Calculated properties

formula	symmetry	case	method	remark	result	observed
low cristobalite (SiO₂)	-	+3.38% shear strain between [110] and [001]	HSE06@PBE	-	computed E_g (direct) 7.367 eV	unstrained SiO2 (P42/mnm): optical gap = 8.75 eV (single crystal, 290 K, optical absorption threshold)
PdFe	Pm-3m, cubic	-	PW91	not the ground state	net magnetization 1.68 μB/atom	Fe0.5Pd0.5 (alloy, Fm-3m): saturation moment per atom = 1.604 μB
HfCrFe2	P4/mmm	-	PW91	without LO-TO splitting	top zone-centre optical mode 294 cm^-1	-
Cu15Al4	P4/mmm	-2% biaxial strain in the (001) plane	r²SCAN	-	volume 12.1 Å^3/atom	-
BaYCu2O5	P4/mmm	-	MACE-MPA-0 (machine-learned potential)	-	formation energy -2.00 eV atom⁻¹	-
L12 Pt3Mn	Pm-3m	-	GGA-PBE	-	net magnetization 1.10 μB/atom	saturation moment per atom = 1.01 μB (Cu3Au type, 0 K, ordered state)
rhombohedral BaTiO₃	-	-	GGA-PBE	-	unit-cell parameter a 5.725 Å; c 7.062 Å; mass density 5.794 g/cc; average nearest-neighbor distance 2.058 Å; minimum first-shell distance around Ba 2.787 Å; longest Ba–neighbour distance in the first coordination sphere 2.970 Å	a = 5.654, c = 6.954 Å (diffraction); BaTiO3 (tetragonal, P4mm): density = 6.06 g/cm³ (single crystal, 299 K)
ZnMn₂Te₃	P-3m1, trigonal	-	SevenNet-l3i5 (machine-learned potential)	doubtful: it relaxed to a cell whose proportions differ from the given one's by over 8%	lowest optical-branch frequency at the BZ center (negative for an imaginary mode) 22.64 cm^-1	-